We ran DFT (PBEsol) on GeSi2N4 [P21/m, No. 11] (biaxial ε_∥ = +1%, (001) plane) (remark: doubtful) and found that its electron band mass is 0.43 m_e.
We ran DFT (PBEsol) on LiNbO3-type zinc metastannate [R3c, No. 161] (uniaxial strain ∥ [11-20]: -1%) and found that its average transverse strain is 0.344 %.
When cubic mercury telluride [F-43m, No. 216] (+3% [110]/[001] shear strain) is calculated with DFT (PBEsol), the calculated band gap is 0.00 eV. Measurements on unstrained HgTe (zincblende, F-43m) find a band gap of 0.0 eV (298 K, zero-gap, direct).
We ran DFT (PBEsol) on CaHfAg7Hg3 [Pm, No. 6] and found that its average distance from the Ag site to its first coordination shell is 2.946 Å.
We ran optB88-vdW on rock-salt nickel(II) oxide (remark: doubtful) and found that its B_0 is 214 GPa. In the lab, it shows a bulk modulus of 199 GPa (powder, high-pressure X-ray diffraction).
We ran GFN1-xTB (tight binding) on Ge7Si3 [R3m, No. 160] (uniaxial strain ∥ [0001]: +3%) and found that its mean atomic volume is 24.0 Å3/atom.
When Zn6S5Se [P3m1, No. 156] (biaxial ε_∥ = +0.75%, (0001) plane) is calculated with HSE06@PBE, the calculated minimum direct energy gap is 2.733 eV.
When SnGe2SiO8 [Cmmm, No. 65] is calculated with r2SCAN meta-GGA, the mean atomic volume is 9.6 Å3/atom.
When Th2CeO6 [Immm, No. 71] (uniaxial strain ∥ [001]: +0.8%) is calculated with MACE-MPA-0 (machine-learned potential), the mean atomic volume is 14.4 Å3/atom.
We ran LAK on Al4HfTiO10 [Amm2] (-1.2% biaxial strain in the (001) plane) and found that its electron band mass is 4.51 m_e.
When a sheet of B2PN (+3% biaxial strain in its plane) is calculated with AM05, the strain energy per atom is 44.84 meV/atom and the mean in-plane 2D stress (positive = tensile) is 6.191 N/m.
We ran DFT (PBE) on SrMgVO4 [I4mm, No. 107] (at 15 GPa) and found that its DOS near E_F (about ±0.2 eV) is 0.296 states/eV per atom, its spin polarization near E_F is 82.64 % and its highest spin magnetic moment among all atomic sites is 0.579 μB.